Simulation summary

CeYSe3 (Cmcm) by r2SCAN+rVV10 => calculated energy gap 0.20 eV
tetragonal lanthanum oxychloride, at the r2SCAN geometry by G0W0@PBE => calculated energy gap 6.30 eV
Ba3SrRh2O9 (P-3m1, trigonal) by HSE06 => calculated energy gap 0.44 eV
BiVO2(SeO3)2 (P21/c), on the r2SCAN structure by G0W0@HSE06 => calculated energy gap 4.16 eV
Cs3Cu2CdBr9 (P-3m1) by HSE06 => calculated energy gap 0.85 eV
NaBa2Cu3S5 (C2/m), on the r2SCAN structure by G0W0@PBE => calculated energy gap 2.00 eV
chalcopyrite AIS, at the r2SCAN geometry by G0W0@PBE => calculated energy gap 1.44 eV [experiment: band gap = 1.87 eV (300 K)]
tetragonal PTO (P4mm, tetragonal), at the r2SCAN geometry by G0W0@r2SCAN => calculated energy gap 3.35 eV